DFT results

Task: estimate the rev-vdW-DF2 result for CdPbO$_2$ (space group P4mm) (at 4.5 GPa).
Answer: conduction-band effective mass 0.59 m0

Task: estimate the DFT (PBEsol) result for Li$_2$O (space group Pn$\bar{3}$m) (remark: without LO-TO splitting).
Answer: ω$_{max}$(Γ) 746 cm⁻¹
In experiments on Li2O (antifluorite, Fm-3m), the highest zone-centre phonon is 520 cm⁻¹ (powder, Raman spectroscopy).

Q: What does PW91 give for a two-dimensional (2D) nanosheet of AsI$_3$?
A: The lowest q = 0 optical phonon frequency ν$_{opt}$ (minus sign if imaginary) is 35.82 cm⁻¹.

Task: estimate the r2SCAN+D3(BJ) result for InGa$_5$Te$_6$ (space group Cm).
Answer: Te-site bond length averaged over the 3 nearest neighbours 2.696 angstrom

Task: estimate the DFT (PBE) result for Mo$_2$NbCN$_2$ (space group Pm) ((001)-plane biaxial strain: -2.4%).
Answer: calculated bandgap energy 0.0 eV

Task: estimate the DFT (PBE) result for ZnPdO$_2$ (space group Pmna) ((010)-plane biaxial strain: +1%).
Answer: conduction-band effective mass 0.50 m0

Task: estimate the DFT (PBEsol) result for infinite-layer CaCoO$_2$ (space group P4/mmm) (uniaxially strained by +1% along [100]).
Answer: DOS near E$_F$ (about ±0.2 eV) 0.734 states/eV per atom, ⟨v$_F$⟩ 2.839 10⁵ m/s, spin polarisation of the electronic states near the Fermi level -75.08 %, maximum site-projected spin moment 1.775 μ_B, E$_{strained}$ − E$_{unstrained}$ 0.735 meV per atom and uniaxial stress σ (positive in tension) 2.057 GPa

Q: What does r2SCAN meta-GGA give for cubic LaAlO$_3$ (lattice parameters set to YAlO$_3$ values)?
A: The calculated min. direct gap is 4.210 eV.
As measured, unstrained LaAlO3 (perovskite, R-3c) has a band gap of 5.6 eV.

Q: What does DFT-LDA give for La$_2$MoN$_2$O$_2$ (space group P$\bar{6}$m2)?
A: The net magnetization is 0.1 μB per atom.

Task: estimate the revTPSS result for Co$_4$C$_2$AsCl (space group P$\bar{6}$m2).
Answer: DOS near E$_F$ (about ±0.2 eV) 0.420 states/eV per atom

Q: What does PET-OMat-S (machine-learned potential) give for CuAu-I-type Ga$_2$AsSb (under biaxial strain of +3% in the (001) plane, other dimensions fixed)?
A: The lowest q = 0 optical phonon frequency ν$_{opt}$ (minus sign if imaginary) is 65.77 cm⁻¹.

Task: estimate the revPBE result for Mg$_2$Mn$_4$S$_5$Se (space group P3m1).
Answer: calculated bandgap energy 0.5 eV

Q: What does DFT (PBEsol) give for MgZnHgTe$_3$ (space group Imm2)?
A: The crystallographic density D$_x$ is 5.852 g/cm3, the average nearest-neighbor distance is 2.718 angstrom, the a-axis lattice constant is 4.466 angstrom, the cell length b is 4.485 angstrom, the c is 19.07 angstrom and the Mg-site bond length averaged over the 4 nearest neighbours is 2.776 angstrom.

Q: What does DFT (PBEsol) give for KLaSn$_2$O$_6$ (space group P4/mmm) (uniaxially strained by +2% along [001])?
A: The a-axis lattice constant is 4.030 angstrom, the c is 8.349 angstrom, the crystallographic density D$_x$ is 6.262 g/cm3, the average nearest-neighbor distance is 2.198 angstrom, the shortest center-to-vertex distance in the Sn coordination polyhedron is 2.043 angstrom and the distance from Sn to its farthest first-shell neighbor is 2.125 angstrom.

Q: What does HSE06 hybrid DFT give for GeSiO$_4$ (space group F$\bar{4}$3m)?
A: The calculated min. direct gap is 6.240 eV.

Q: What does GW (G0W0@PBE) give for t-ZrO$_2$ ((110)-plane biaxial strain: -3%)?
A: The calculated bandgap energy is 5.3 eV.
In the lab, unstrained ZrO2 (tetragonal, P42/nmc) shows a band gap of 5.8 eV.